{"formula": "LiH2N", "sg": "C2/c", "case": "2D sheet, thickness of 2 layers", "xc": "GW (G0W0 from r²SCAN)", "remark": "doubtful", "calculated electronic band gap [eV]": 6.05}
{"formula": "HfIrCoAl", "sg": "F-43m", "case": "Vac_Al⁰ defect, 32-atom cell, μ_i = μ_i(pure element)", "xc": "MACE-MPA-0 (machine-learned potential)", "formation energy E_f [eV]": 3.10}
{"formula": "AgLiCdSiSeS3", "sg": "P1", "xc": "GW (G0W0 from r²SCAN)", "median optical transition energy [eV]": 7.355}
{"formula": "Nb2VWC3", "sg": "R3m", "xc": "DFT-r2SCAN", "volume per atom [Å³/atom]": 11.6}
{"formula": "Sc2Zr3N4", "sg": "P-3m1", "xc": "DFT-r2SCAN", "unit-cell parameter a [angstrom]": 3.229, "c-axis length [angstrom]": 13.09, "density [g/cm3]": 5.895, "average nearest-neighbour interatomic distance [angstrom]": 2.257, "minimum nearest-neighbour distance [angstrom]": 2.244}
{"formula": "WMoS4", "sg": "P-6m2", "xc": "AK13", "calculated maximum bandgap in the neighbourhood of the Fermi energy [eV]": 1.028, "calculated highest occupied to lowest unoccupied eigenvalue gap [eV]": 1.028, "experiment": "WMoS4 (alloy, P63/mmc): band gap = 1.4 eV (photoluminescence at ambient conditions)"}
{"formula": "CoNiCu5", "sg": "I4mm", "case": "Al substituting for Ni, 1 in 5", "xc": "PBEsol+DMFT", "max. long-lived d moment (PM state) [μB]": 1.094, "largest unscreened (instantaneous) d-shell local moment [μB]": 1.658}
{"formula": "Co2V2O7", "sg": "C2/m", "xc": "BEEF-vdW", "remark": "doubtful: it includes the strain energy of another functional's geometry", "formation energy from the elements [eV atom⁻¹]": -1.77}
{"formula": "PdNi2Al3", "sg": "P4/mmm", "case": "(101) facet, 11.1 Å slab", "xc": "r²SCAN-L", "work function [eV]": 4.41}
{"formula": "GeAs2Te4", "sg": "R-3m", "case": "Fe_Ge defect, 25% Fe-doped", "xc": "rVV10", "M_tot per cell [μB]": 4, "maximum spin magnetic moment on a single atom [μB]": 3.077}
{"formula": "GeSi3C3Sn", "sg": "Amm2", "case": "(010) surface, 10.3 Å film", "xc": "DFT-HSE06", "remark": "doubtful", "work function [eV]": 4.91}
{"formula": "NiCuSn4", "sg": "P4/mmm", "case": "In_Sn defect, 1 out of 16", "xc": "DFT-HSE06", "average DOS within approximately ±0.4 eV of the Fermi level [states/eV per atom]": 0.322}
{"formula": "Ba2SrV2O8", "sg": "R-3m", "xc": "GAM", "volume per atom [Å³/atom]": 16.2}
{"formula": "KAg3ZrSe2S2", "sg": "Cmm2", "xc": "DFT-r2SCAN", "volume per atom [Å³/atom]": 27.9}
{"formula": "Be2H3BO5", "sg": "P1", "xc": "PBE0-1/3", "calculated maximum bandgap in the neighbourhood of the Fermi energy [eV]": 9.079, "calculated highest occupied to lowest unoccupied eigenvalue gap [eV]": 9.079}
{"formula": "strontium oxyorthosilicate", "sg": "P4/ncc", "case": "Ga_Si defect, 1 out of 4", "xc": "DFT-HSE06", "M_tot per cell [μB]": 1}